pyrite-type SiO2 (Pa-3) was studied in PBE, where its atomic volume equals 7.5 Å³ per atom. In experiments on SiO2 (P3121), the volume is 12.56 Å³/atom (diffraction).

Within HSE06, VO2 (Pbca) is found to have a calculated direct gap Eg^dir of 1.89 eV and a mass density of 4.53 g cm⁻³. In the lab, VO2 (P21/c) shows a density of 4.68 g/cm³.

SnIrBr (P213) was studied in vdW-DF3-opt2, where its formation enthalpy equals -0.14 eV atom⁻¹.

Within r2SCANh, CsNaMoO₄ (Cc) is found to have an atomic volume of 22.5 Å³ per atom.

Within DD-r2SCANH with spin-orbit coupling, mercuric tungstate (HgWO₄) (C2/c) is found to have a DD-r²SCANH direct–fundamental gap difference Eg,dir − Eg of 0.33 eV.

LiLu₃Au₂In₃ (P6̄2m) was studied in r2SCAN, where its formation enthalpy equals -0.70 eV atom⁻¹.

KBiAs (C2/m) was studied in r2SCAN+rVV10, where its mass density equals 5.19 g cm⁻³, its signed distance to the hull of all other phases (positive above) equals 62 meV per atom, its energy of cohesion equals 2.53 eV atom⁻¹ and its D(EF) equals 0.05 per eV per atom.

Within r2SCAN+rVV10, Ca₃AlAs₃ (Pnma) is found to have a calculated energy band gap of 1.03 eV.

sodium trichloride (NaCl₃) (Cmcm) was studied in r2SCAN, where its mass density equals 2.06 g cm⁻³, its signed distance to the hull of all other phases (positive above) equals 51 meV per atom and its energy of cohesion equals 2.29 eV atom⁻¹.

Within PBE, Ce3Ga5 (Cmcm) is found to have a net magnetization of 0.00 Bohr magnetons per atom.

Li₇Si₂NO₁₀ (Cm) was studied in HSE06, where its calculated energy band gap equals 7.19 eV.

CsLi₂SbS₄ (I4̄2m) was studied in r2SCAN+rVV10, where its mass density equals 3.13 g cm⁻³, its signed distance to the hull of all other phases (positive above) equals 45 meV per atom and its energy of cohesion equals 3.38 eV atom⁻¹.

Within r2SCAN, Y₂Pt₉Ga₈ (R3̄m) is found to have a mass density of 12.99 g cm⁻³, an energy of cohesion of 5.13 eV atom⁻¹ and a D(EF) of 0.44 per eV per atom.

Within r2SCAN+U, LiMg₆CrO₈ (P4/mmm) is found to have a mass density of 3.81 g cm⁻³ and a signed distance to the hull of all other phases (positive above) of 38 meV per atom.

NaUOsO6 (P21) was studied in r2SCAN+U, where its mass density equals 7.49 g cm⁻³.

Ca₂Hg₃Tl₃ (Im3̄m) was studied in r2SCAN, where its atomic volume equals 26.3 Å³ per atom.

NaMn₂AsS (Amm2) was studied in r2SCAN, where its net magnetization equals 0.00 Bohr magnetons per atom.

Eu₂YAgSe₄ (Cmmm) was studied in r2SCAN, where its mass density equals 6.35 g cm⁻³, its signed distance to the hull of all other phases (positive above) equals 44 meV per atom, its energy of cohesion equals 4.52 eV atom⁻¹ and its D(EF) equals 0.10 per eV per atom.

Within a learned potential, which relaxed it where DFT didn't, Li8CeC (P4/nmm) is found to have a MLIP-relaxed volume of 19.93 Å³ per atom, a MLIP formation energy of the MLIP-relaxed structure of -0.030 eV atom⁻¹ and an energy above hull after MLIP-only relaxation of 36 meV per atom.

dipotassium magnesium dicarbonate (K₂Mg(CO₃)₂) (R3̄m) was studied in HSE06, where its calculated direct gap Eg^dir equals 6.17 eV.

Mn₃O₄F (C2/c) was studied in r2SCAN+U, where its formation enthalpy equals -2.12 eV atom⁻¹.

Within PBE, B2 caesium iodide is found to have a net magnetization of 0.00 Bohr magnetons per atom.

Within r2SCAN, Rh₃Zn₄ (I4/mmm) is found to have a mass density of 10.13 g cm⁻³, a signed distance to the hull of all other phases (positive above) of 41 meV per atom, an energy of cohesion of 3.58 eV atom⁻¹ and a D(EF) of 0.43 per eV per atom.

Within r2SCAN+rVV10, ScCrO3 (R-3) is found to have a formation enthalpy of -3.15 eV atom⁻¹.

Within r2SCAN, KCd₄Tl (Cmcm) (no spin) is found to have a calculated energy band gap of 0.00 eV.

yttrium trichloride (YCl₃) (C2/m) was studied in r2SCAN+rVV10, where its calculated electronic band gap of an unsupported layer equals 5.55 eV.

Within r2SCAN+U, CsNiCl3 (P63/mmc) is found to have an atomic volume of 27.1 Å³ per atom. As measured, it has a volume of 25.93 Å³/atom (100 K, diffraction).

lithium beryllium phosphate (LiBePO₄) (I4̄) was studied in HSE06, where its calculated energy band gap equals 8.57 eV.

Within r2SCAN+rVV10, AgMnCrO₅ (C2/c) is found to have a formation enthalpy of -1.62 eV atom⁻¹.

La₂ScNbO₇ (Imma) was studied in r2SCAN, where its atomic volume equals 13.8 Å³ per atom.

Within r2SCAN, CuRhSe₄ (P2₁/c) is found to have an atomic volume of 18.8 Å³ per atom.

Within PBE, RbEu₂F₅ (I4/mcm) is found to have a calculated energy band gap of 0.00 eV.